When a nanosheet of SnBa3O4 is calculated with PBEsol (remark: doubtful), the ionization energy is 3.56 eV.
When a nanosheet of GeSb2Se2Te2 is calculated with LDA (remark: doubtful), the electron affinity (EA) is 5.38 eV.
When germanium(IV) sulfide (GeS2) in Ibam is calculated with PET-OMAD-S+D3(BJ) (machine-learned potential) (remark: doubtful: it relaxed to a cell whose proportions differ from the given one's by over 8%), the lowest zone-center optical phonon frequency (negative if imaginary) is 64.89 1/cm.
When w-boron nitride is calculated with vdW-DF-cx, the K0 is 380 GPa. Measurements on it find a bulk modulus of 375 GPa (wurtzite).
When AlGaS3 in C2/m is calculated with MACE-MPA-0+D3(BJ) (machine-learned potential), the cell volume per atom is 18.8 A^3/atom.
We ran rSCAN on TaNbN2 in Imm2 and found that its average DOS within approximately ±0.2 eV of the Fermi level is 0.042 states/eV per atom.
When Fe2YLaO6 in P4/mmm is calculated with PBEsol (remark: doubtful: it includes the strain energy of another functional's geometry), the formation energy is -2.58 eV atom⁻¹.
We ran PBE0@PBE on a nanosheet of SnSSe (remark: doubtful) and found that its electron affinity (EA) is 4.81 eV.
We ran MEAM (force field) on AgZr2 in I4/mmm (at a pressure of 6 GPa) (remark: doubtful: it relaxed to a cell whose proportions differ from the given one's by over 8%) and found that its cell volume per atom is 20.1 A^3/atom. In experiments on AgZr2 (I4/mmm) at ambient pressure, the volume is 21.08 Å³/atom (diffraction).
When TiPbN2 in R-3m (at a pressure of 4 GPa) is calculated with PBE, the computed energy band gap is 0.00 eV.
We ran PBE on Li2Fe3B2 in Pbam and found that its a is 5.661 angstrom, its lattice parameter b is 8.677 angstrom and its unit-cell edge length c is 2.683 angstrom.
When HgPbS2 in P3m1 is calculated with PET-OMat-S (machine-learned potential), the formation energy is -0.24 eV atom⁻¹.
We ran Tersoff (force field) on 2H-Si0.5Ge0.5 (remark: without LO-TO splitting) and found that its highest-frequency Γ mode without LO–TO splitting is 447 1/cm. Measurements on Si0.5Ge0.5 (diamond-type random alloy, Fd-3m) find a highest zone-centre phonon of 490 cm⁻¹ (film, 300 K, Raman scattering).
When NbHfO4 in P-4m2 (+1.2% [001] uniaxial strain) is calculated with PET-OMAD-S (machine-learned potential), the cell volume per atom is 10.6 A^3/atom.
When SrEuSeTe in R3m (-3% [0001] uniaxial strain) is calculated with PBE, the net magnetic moment μ is 1.75 μB/atom.
When In3NiLa in Pm-3m is calculated with PBE, the formation energy is -0.33 eV atom⁻¹.
When NiPtGeSi in Pm (+1.5% [010] uniaxial strain) is calculated with PBE, the a is 4.985 angstrom, the lattice parameter b is 3.453 angstrom, the unit-cell edge length c is 6.646 angstrom, the density is 10.29 g/cm3, the mean nearest-neighbour (NN) spacing is 2.422 angstrom and the minimum first-shell coordination distance d_min of Pt is 2.456 angstrom.
When ordered Ga0.6Al0.4As in R3m is calculated with LDA, the cell volume per atom is 22.3 A^3/atom.
When Ti2CN in Pmm2 (+2.4% isotropic strain within the (100) plane) is calculated with PBE, the a is 2.665 angstrom, the lattice parameter b is 3.049 angstrom, the unit-cell edge length c is 5.277 angstrom, the density is 4.715 g/cm3, the mean nearest-neighbour (NN) spacing is 2.203 angstrom and the minimum first-shell coordination distance d_min of N is 2.197 angstrom.
We ran PBE on ordered NiGe0.25Si0.75 in R3 ((0001)-plane biaxial strain: +3%, cell clamped out of plane) (remark: doubtful) and found that its average DOS within approximately ±0.2 eV of the Fermi level is 0.376 states/eV per atom.
We ran PBE on CsCl-type ruthenium monosilicide in Pm-3m (at a pressure of 3 GPa) (remark: without LO-TO splitting) and found that its highest-frequency Γ mode without LO–TO splitting is 234 1/cm.
When In6PAs4Sb in P3m1 (+2.4% [0001] uniaxial strain) is calculated with GFN1-xTB (tight binding), the cell volume per atom is 29.0 A^3/atom.
When ordered In0.8Al0.2N in C2/m (+2% isotropic strain within the (001) plane) is calculated with PBEsol, the a is 10.89 angstrom, the lattice parameter b is 3.269 angstrom, the unit-cell edge length c is 7.893 angstrom, the density is 7.660 g/cm3, the mean nearest-neighbour (NN) spacing is 2.196 angstrom and the minimum first-shell coordination distance d_min of Al is 2.119 angstrom.
We ran LDA on L21 SnFe2Ti (strained +2.25% in shear between [001] and [110]) and found that its energy relative to the unstrained structure is 2.440 meV per atom and its shear stress σs is 2.701 GPa.